Simulation summary

[HISS] FeSi2 in P6/mmm: net moment = 1.06 μB/atom
[r2SCAN] β-bismuth ferrite in Pnma (remark: not the ground state): net moment = 1.00 μB/atom; vs lab value: BiFeO3 (perovskite): saturation moment per atom 0.01 μB (in a saturating field, 5 K, weak ferromagnetism of canted antiferromagnet, epitaxial film, SQUID magnetometry)
[WC] BaEuCu2Se2F2 in P4mm: net moment = 0.87 μB/atom
[rev-vdW-DF2] CeHI2 in P6_3/mmc: net moment = 0.25 μB/atom
[PBEsol] ordered Ba0.5Ca0.5Mn2Bi2 in Pm (remark: not the ground state): net moment = 1.37 μB/atom
[PBEsol] Fe3Pd2Pt4Ni3 in P2/m: net moment = 1.16 μB/atom
[LDA] NiFeSb2O8 in Cmmm: net moment = 0.35 μB/atom
[HSE06] SrCu3Ge4O12 in Im-3, (001) plane strained biaxially by +2%, remaining dimensions unchanged: net moment = 0.15 μB/atom
[r2SCAN] Cr2Fe5Ni in I4/mmm (remark: doubtful): net moment = 0.72 μB/atom
[r2SCAN] TaRuCoAl in Pmmm, using the TaRuCoCu cell parameters: net moment = 0.00 μB/atom
[PBEsol+U] Nd2CuO4 (neodymium cuprate) in I4/mmm: net moment = 0.82 μB/atom
[PBEsol] ordered CeSeBr0.5Cl0.5 in P-4m2, +2% [001] uniaxial strain: net moment = 0.32 μB/atom
[vdW-DF2] Fe3Co3Ni4 in P3m1: net moment = 1.39 μB/atom; vs lab value: Fe3Co3Ni4 (alloy, Fm-3m): saturation moment per atom 1.459 μB (saturation magnetisation from 60-300 K extrapolated to 0 K)
[r2SCAN] Fe5SbAs3 in Imm2, sheared by +6.75% between the [001] and [100] axes: net moment = 1.46 μB/atom
[HSE06] CrPt12 in Im-3 (remark: not the ground state): net moment = 0.16 μB/atom
[AM05] Na2Mn3Cl8 in R-3m, 120° spin structure: net moment = 0.00 μB/atom
[r2SCAN] BaYMn4P4 in P4/mmm, pressurized to 6 GPa: net moment = 0.77 μB/atom
[HSE06] MnGe4S5 in I4 (remark: not the ground state): net moment = 0.50 μB/atom
[PBEsol] CrFe5Si2 in I4/mmm, using the CrFe5Al2 cell parameters (remark: doubtful): net moment = 0.43 μB/atom
[r2SCAN-L] ReTe2Cl12 in P-1, +2.4% [001] uniaxial strain: net moment = 0.20 μB/atom
[SCAN] ordered Hf0.25Zr0.75Co in Pmmm (remark: doubtful): net moment = 0.51 μB/atom
[r2SCAN+SOC] Na2FeRuSe6 in R-3: net moment = 0.29 μB/atom
[LDA] UAu2B2C in I4/mmm: net moment = 0.00 μB/atom
[MVS] double perovskite barium erbium niobate: net moment = 0.30 μB/atom
[PBEsol] MnCoNi6 in Pmm2, -0.75% [001] uniaxial strain: net moment = 1.05 μB/atom
[r2SCAN] YFeTl5 in I4/mmm: net moment = 0.00 μB/atom
[WC] NbW2Co4 in I4mm, on the lattice of NbW2Mo4: net moment = 1.03 μB/atom
[HSE06] Ba2MgRhO6 in Fm-3m (remark: not the ground state): net moment = 0.30 μB/atom
[PBEsol] CuTiO3 in P-1: net moment = 0.00 μB/atom
[optB86b-vdW] MnPd in P4/mmm, +1.5% [001] uniaxial strain: net moment = 0.00 μB/atom
[optPBE-vdW] Nb4W2CoNi in R-3m, biaxially strained by -1% in the (0001) plane: net moment = 0.10 μB/atom
[HSE06] Mn3Co3Pt2Ni2 in P4mm (remark: doubtful: the cell isn't fully relaxed): net moment = 2.13 μB/atom